First-principles data

Q: What does DFT (PBEsol) give for ZnGa2Te4 [P-42m, tetragonal]?
A: The cell volume per atom is 29.5 Å^3/atom.

Q: What does DFT (PBEsol) give for HfMoNb2Ge2 [I4mm, tetragonal]?
A: The cell volume per atom is 17.0 Å^3/atom.

Task: estimate the PET-MAD-S 1.6 (machine-learned potential) result for ordered ZrTaSi0.25Ge0.75 [Amm2, orthorhombic].
Answer: cell volume per atom 18.6 Å^3/atom

Q: What does PET-MAD-S 1.6 (machine-learned potential) give for LaAgSi [I4_1md, tetragonal] (biaxial ε∥ = -1.2%, (001) plane)?
A: The cell volume per atom is 23.3 Å^3/atom.

Task: estimate the PET-OMat-S (machine-learned potential) result for CsNa2CuS2 [I4/mmm, tetragonal].
Answer: cell volume per atom 28.5 Å^3/atom

Task: estimate the DFT (PBEsol) result for D0c Pt3Al.
Answer: cell volume per atom 14.6 Å^3/atom

Task: estimate the PET-MAD-S 1.6 (machine-learned potential) result for Ca2AuO2I [R-3m, rhombohedral].
Answer: cell volume per atom 21.5 Å^3/atom

Task: estimate the DFT (PBEsol) result for ZrAuGa2 [P4/mmm].
Answer: cell volume per atom 17.1 Å^3/atom

Task: estimate the PET-OMat-S (machine-learned potential) result for CaMgLa2 [Pmm2].
Answer: cell volume per atom 34.1 Å^3/atom

In the lab, unstrained OsB2 (Pmmn) shows a volume of 9.14 Å³/atom (diffraction).
Task: estimate the DFT (PBEsol) result for orthorhombic OsB2 [Pmmn, orthorhombic] (biaxial ε∥ = +1%, (001) plane).
Answer: cell volume per atom 9.2 Å^3/atom

Q: What does HSE06 hybrid DFT give for Y4Au3Li [P4/mmm, tetragonal] (biaxial ε∥ = -1.2%, (001) plane)?
A: The cell volume per atom is 23.4 Å^3/atom.

Q: What does r2SCAN+D3(BJ)-ATM give for BaSiTeO6 [P-6c2]?
A: The cell volume per atom is 13.8 Å^3/atom.

Task: estimate the PBEsol+SOC result for Li4ZrS4 [I-42m, tetragonal].
Answer: cell volume per atom 21.4 Å^3/atom

As measured, unstrained Mg2SiO4 (Fd-3m) has a volume of 9.36 Å³/atom (diffraction).
Task: estimate the DFT (PBEsol) result for gamma-Mg2SiO4 (-3% uniaxial strain parallel to [111]).
Answer: cell volume per atom 9.3 Å^3/atom

Task: estimate the r2SCAN meta-GGA result for CaAg4P2 [R-3m, rhombohedral].
Answer: cell volume per atom 18.8 Å^3/atom

Measurements on K3AlP2 (P-1) find a volume of 29.67 Å³/atom (diffraction).
Task: estimate the HSE06 hybrid DFT result for K3AlP2 [Ibam, orthorhombic].
Answer: cell volume per atom 29.1 Å^3/atom